[HSE06@PBE] Sn4S3Se5 (Cm), (010) biaxial strain, ε = -3%: computed minimum direct energy gap = 1.026 eV
[optB88-vdW] CaTi2GeO6 (Fm-3m), at 9 GPa: computed minimum direct energy gap = 2.082 eV
[AM05] Ba3ZrTi2O9 (P4mm), -3.6% biaxial strain in the (001) plane: computed minimum direct energy gap = 2.344 eV
[GW (G0W0@LDA)] KPb2PCl2 (P-6m2): computed minimum direct energy gap = 1.100 eV
[PBE] MgLu2O4 (I4/mmm), on the lattice of MgSc2O4: computed minimum direct energy gap = 3.635 eV
[PBEsol] CsKGe2Br6 (Pm), -1% [100] uniaxial strain: computed minimum direct energy gap = 2.935 eV
[PBEsol] Cd2ZnS2Se (Cm): computed minimum direct energy gap = 0.953 eV
[HSE03] GeTe, two-dimensional structure, biaxial in-plane strain ε = -1%: computed minimum direct energy gap = 0.748 eV
[HSE06] TiSiO4 (F-43m), shear strain of +2.4% between the [110] and [001] directions: computed minimum direct energy gap = 5.898 eV
[PBEsol] InGaAl4N6 (P3m1), ε_biax = +2.4% in the (11-20) plane, all other strains zero: computed minimum direct energy gap = 1.159 eV
[HSE06@PBE] BaSi6N8 (Imm2), (100) biaxial strain, ε = -0.5%: computed minimum direct energy gap = 5.016 eV
[PBE+D3(BJ)] TaNbMo2O11 (R3m): computed minimum direct energy gap = 2.420 eV
[HSE06] CuAlTi2O6 (R3), under uniaxial strain of -3% in the [1-100] direction, other dimensions fixed: computed minimum direct energy gap = 2.171 eV
[PBE] Li2TaNbO6 (R3), at 6 gigapascals: computed minimum direct energy gap = 3.676 eV
[PBEsol] wurtzite InP: computed minimum direct energy gap = 0.648 eV; vs experimental value: InP (P63mc): band gap 1.42 eV (nanostructure, 300 K, photoluminescence)
[AM05] 3R-CuAlO2: computed minimum direct energy gap = 2.592 eV